Computed values

compound & symmetry & case & experiment & functional & remark & volume [Å³ per atom] \\
\hline
chalcopyrite CdGeAs2 & - & - & - & mBEEF & - & 25.5 \\
Ti3Co13 & P-6m2 & P = 4 GPa & - & r²SCAN & doubtful & 11.2 \\
Hf3PbO & Cmcm & - & - & SevenNet-0 (machine-learned potential) & - & 18.3 \\
PbMg2O3 & Immm & - & - & HSE & - & 12.4 \\
Sr2Ca3Pt2 & C2/m & - & - & HSE & - & 32.2 \\
ZrRh & Cmmm & - & ZrRh (Pm-3m): volume 17.89 Å³/atom (diffraction) & GGA-PBEsol & - & 17.2 \\
Rb2NaFeH6 & P-3m1 & - & - & SevenNet-0 (machine-learned potential) & - & 16.1 \\
CdBiAsO5 & P-1 & - & - & GGA-PBEsol & - & 14.5 \\
TiMnTe8 & P422 & - & - & GGA-PBEsol & - & 27.7 \\
Sc3PdNi2 & P4/mmm & - & - & r²SCAN & - & 16.3 \\
RbCdInI4Br2 & C2 & +1.5% (001) biaxial strain & - & r²SCAN & - & 42.9 \\
Ta2Ir12AlGa & I4/mmm & - & - & PET-OMat-S (machine-learned potential) & - & 14.8 \\